| crystal | space group | experiment | functional | bulk elastic modulus [GPa] |
|---|---|---|---|---|
| ScBi2AlO6 | R-3 | - | MACE-MPA-0 (machine-learned potential) | 100 |
| Cu₅FBr₄ | No. 139 | - | GFN1-xTB (tight binding) | 62 |
| half-Heusler TaFeSb | F-43m | - | MACE-MPA-0+D3(BJ) (machine-learned potential) | 248 |
| Ni₂ZnCu | No. 225 | - | PET-OMat-S (machine-learned potential) | 161 |
| Cd₂ZnSe₃ | No. 156 | - | PBE | 48 |
| SrSe₂ | No. 140 | - | SevenNet-0 (machine-learned potential) | 38 |
| MgCdSe2 | P3m1 | - | PET-OMat-S (machine-learned potential) | 44 |
| Mg₅S₄Te | No. 160 | - | PET-OMAD-S+D3(BJ) (machine-learned potential) | 54 |
| B3 MgS | - | MgS (Fm-3m): bulk modulus 78.9 GPa (powder, high-pressure equation of state) | r²SCAN | 60 |
| NbSnS₄ | No. 164 | - | r²SCAN+rVV10 | 41 |
| InGaAlP₃ | No. 156 | - | PBE | 72 |
| δ-HfN | - | bulk modulus 306 GPa (rock salt, from single-crystal elastic constants) | LDA | 310 |
| CsCl-type YZn | - | bulk modulus 62 GPa | PBE | 61 |
| Cd₃Zn₃SSe₅ | No. 156 | - | PET-OMAD-S (machine-learned potential) | 57 |
| B2 CuPd | - | - | PBE | 152 |
| LiTi₂N₃ | No. 63 | - | PBEsol | 141 |